Simulation summary

AuMn2NaP2 (space group #107)
functional: HSE06
formation energy: -0.56 eV per atom

NaHSe (sodium hydroselenide) (space group #160)
functional: r2SCAN
formation energy: -0.71 eV per atom
measured: NaHSe (phase not stated): formation enthalpy = -27.8 kcal/mol (298 K)

Cu4NaS4 (space group #164)
functional: r²SCAN+rVV10
formation energy: -0.48 eV per atom

CdCu3I3Se (space group #164)
functional: r²SCAN+D4
formation energy: -0.27 eV per atom

NaS4SnTa2 (space group #156)
functional: r2SCAN
formation energy: -1.15 eV per atom

Cs2Mo3Te3 (space group #187)
functional: PBEsol
formation energy: -0.50 eV per atom

Y3TcRuSi3 (space group Cmc21)
functional: r2SCAN
formation energy: -0.84 eV per atom

CuTl2 (space group #225)
functional: r2SCAN
formation energy: 0.20 eV per atom

C3N3RhSr3 (space group #176)
functional: r2SCAN
formation energy: -0.73 eV per atom

rutile-type tantalum(IV) oxide
functional: r2SCAN
formation energy: -2.81 eV per atom

BaSn2Bi2Sb2 (space group R-3m)
functional: r²SCAN+rVV10
formation energy: -0.38 eV per atom

AlGaHgTe4 (space group #82)
functional: r²SCAN+rVV10
formation energy: -0.40 eV per atom

LiTiOF3 (space group P1)
functional: r²SCAN+D4
formation energy: -3.43 eV per atom

Al2Ru3Si2 (space group #139)
functional: r2SCAN
formation energy: -0.65 eV per atom

AlCaGaSi2 (space group #156)
functional: r2SCAN
formation energy: -0.31 eV per atom

HgLi2O2 (space group #139)
functional: r²SCAN+rVV10
formation energy: -1.49 eV per atom

In2La5Lu (space group #139)
functional: r2SCAN
formation energy: -0.35 eV per atom

F6HgMn (space group #148)
functional: r²SCAN+U
formation energy: -2.21 eV per atom

AuInPtSn (space group #156)
functional: r2SCAN
formation energy: -0.42 eV per atom

AgAuF4 (space group C2/m)
functional: r2SCAN
formation energy: -1.27 eV per atom

As10P4Sr3 (space group #14)
functional: r²SCAN+rVV10
formation energy: -0.50 eV per atom

c-boron nitride
functional: r2SCAN
formation energy: -1.32 eV per atom
measured: formation enthalpy = -266.9 kJ/mol (powder, 298.15 K, fluorine bomb calorimetry)

Al2Cl2Te8Zr3 (space group #164)
functional: r2SCAN
formation energy: -1.07 eV per atom

Li2ScBi (space group Fm-3m)
functional: PBEsol
formation energy: -0.23 eV per atom

Na3Tl4Tm (space group #119)
functional: r2SCAN
formation energy: -0.25 eV per atom

CsAlP2O7 (space group P21/c)
functional: r²SCAN+rVV10
formation energy: -2.76 eV per atom

Cd2O6TeZn (space group #14)
functional: r²SCAN+rVV10
formation energy: -1.42 eV per atom

ReS6Ta2 (space group #8)
functional: rev-vdW-DF2
formation energy: -1.03 eV per atom

B2MgNi3 (space group #180)
functional: r2SCAN
formation energy: -0.39 eV per atom

DyNaPbSn (space group #99)
functional: r2SCAN
formation energy: -0.46 eV per atom

Mg2Se4Sn (space group #62)
functional: r2SCAN
formation energy: -1.02 eV per atom

Br2PdSe6 (space group #2)
functional: optB86b-vdW
formation energy: -0.12 eV per atom